First-principles data

Calculations on Li$_{3}$VSSe$_{3}$ [R3m, #160] with MS-B86bl yield a volume of 30.2 Å³/atom.
With r²SCAN, we obtain for Ga$_{6}$BP$_{6}$Sb [R3m, #160] a volume of 20.1 Å³/atom.
With OFR2, we obtain for SrAg$_{6}$As$_{2}$ [P4/mmm, #123] a volume of 19.4 Å³/atom.
As measured, C8H4N2S2 (P21/c) has a volume of 11.69 Å³/atom (153 K, diffraction). With r2SCAN+D3(BJ), we obtain for C$_{8}$H$_{4}$N$_{2}$S$_{2}$ [P2$_{1}$/c, #14] a volume of 11.5 Å³/atom.
Calculations on Pt2NiIrAl6 [P3m1] with HSE06 yield a volume of 15.3 Å³/atom.
Experiment gives unstrained Ag3PS4 (Pmn21) a volume of 21.32 Å³/atom (diffraction). With r²SCAN, we obtain for silver thiophosphate [Pmn2$_{1}$, #31] (-2.4% [010] uniaxial strain) a volume of 21.4 Å³/atom.
With EAM (force field), we obtain for Co$_{7}$Ag [Fmm2, #42] a volume of 12.0 Å³/atom.
Calculations on YTa$_{4}$Mn$_{5}$ [P4/mmm, #123] with PET-OMat-S (machine-learned potential) yield a volume of 15.1 Å³/atom.
With PBEsol, we obtain for FeAu$_{2}$In [Pmmm, #47] (-1.5% [100] uniaxial strain) a volume of 16.5 Å³/atom.
Calculations on MoSi3C4 [Amm2] (at 6 GPa) with GFN1-xTB (tight binding) yield a volume of 11.6 Å³/atom.
Calculations on MnNi$_{2}$ [P2$_{1}$/m, #11] (+3% [100] uniaxial strain) with SevenNet-0 (machine-learned potential) yield a volume of 11.5 Å³/atom.
Calculations on Al$_{2}$Ti$_{2}$O$_{7}$ [Fd$\bar{3}$m, #227] with r²SCAN yield a volume of 9.8 Å³/atom.